First-principles data

At the r2SCAN level, LiAlSi [F-43m] shows a pressure derivative of the highest zone-centre vibrational frequency of 7.60 cm⁻¹ per GPa, a mode Grüneisen parameter of the highest-frequency zone-center phonon of 1.36, a pressure slope dν/dP of the highest-wavenumber Raman band of 7.60 cm⁻¹ per GPa, a minimum Grüneisen parameter of zone-center modes above 50 cm⁻¹ of 1.31 and a B (hydrostatic compression) of 67 GPa.
At the r2SCAN level, inverse perovskite LiSrH3 [Pm-3m] shows a pressure derivative of the highest zone-centre vibrational frequency of 21.01 cm⁻¹ per GPa, a mode Grüneisen parameter of the highest-frequency zone-center phonon of 0.85, a minimum Grüneisen parameter of zone-center modes above 50 cm⁻¹ of 0.85 and a B (hydrostatic compression) of 44 GPa.
At the r2SCAN level, Ca<sub>2</sub>YOF<sub>5</sub> [#156] shows a pressure derivative of the highest zone-centre vibrational frequency of 4.43 cm⁻¹ per GPa, a mode Grüneisen parameter of the highest-frequency zone-center phonon of 1.02, a pressure derivative of the highest Raman-active phonon frequency of 4.43 cm⁻¹ per GPa, a minimum Grüneisen parameter of zone-center modes above 50 cm⁻¹ of 0.54, a B (hydrostatic compression) of 108 GPa and a highest zone-centre vibrational wavenumber excluding the longitudinal-optical (LO) shift of 469 1/cm.
At the r2SCAN level, ScNiP [#216] shows a pressure derivative of the highest zone-centre vibrational frequency of 3.96 cm⁻¹ per GPa, a mode Grüneisen parameter of the highest-frequency zone-center phonon of 1.76, a pressure slope dν/dP of the highest-wavenumber Raman band of 3.96 cm⁻¹ per GPa, a minimum Grüneisen parameter of zone-center modes above 50 cm⁻¹ of 1.76, a B (hydrostatic compression) of 140 GPa and a highest zone-centre vibrational wavenumber excluding the longitudinal-optical (LO) shift of 314 1/cm.
According to r2SCAN, magnesium fluoride [#141] has a pressure derivative of the highest zone-centre vibrational frequency of 11.06 cm⁻¹ per GPa, a mode Grüneisen parameter of the highest-frequency zone-center phonon of 1.57, a pressure derivative of the highest Raman-active phonon frequency of 11.06 cm⁻¹ per GPa, a minimum Grüneisen parameter of zone-center modes above 50 cm⁻¹ of 0.06, a B (hydrostatic compression) of 75 GPa and a highest zone-centre vibrational wavenumber excluding the longitudinal-optical (LO) shift of 531 1/cm. Experimentally, MgF2 (P42/mnm) has a highest zone-centre phonon of 515 cm⁻¹ (polarized Raman scattering at room temperature).
According to r2SCAN, CaCu<sub>5</sub> [#191] has a pressure derivative of the highest zone-centre vibrational frequency of 5.06 cm⁻¹ per GPa, a mode Grüneisen parameter of the highest-frequency zone-center phonon of 1.98, a pressure slope dν/dP of the highest-wavenumber Raman band of 2.60 cm⁻¹ per GPa, a minimum Grüneisen parameter of zone-center modes above 50 cm⁻¹ of -0.21 and a B (hydrostatic compression) of 103 GPa.